| compound | space group | system | functional | remark | average volume per atom [Å3/atom] | experiment |
|---|---|---|---|---|---|---|
| orthorhombic tridymite (SiO2) | C2221 | -2.4% uniaxial strain along [100] | DFT-PBE | - | 15.2 | unstrained SiO2 (C2221): volume 15.08 Å³/atom (diffraction) |
| TiSiO4 | P63mc | - | DFT-PBEsol | - | 20.8 | - |
| MgKSb | P4/nmm, No. 129 | (001) in-plane biaxial strain of -2% | DFT (LDA) | - | 28.9 | unstrained MgKSb (P4/nmm): volume 31.65 Å³/atom (diffraction) |
| AlB5As6 | Amm2, No. 38 | - | PET-OMat-S+D3(BJ) (machine-learned potential) | - | 19.7 | - |
| Na2Sb4O11 | R-3c, No. 167 | - | DFT-r2SCAN | - | 11.8 | - |
| Co6GeSi5 | Pmm2 | -0.75% uniaxial strain along [001] | CHGNet 0.3.0 (machine-learned potential) | doubtful: it relaxed to a cell whose proportions differ from the given one's by over 8% | 11.9 | - |
| SnSiO4 | P63, No. 173 | - | DFT-PBE | - | 19.8 | - |
| Pb2STe | R-3m | - | DFT-PBEsol | - | 29.2 | - |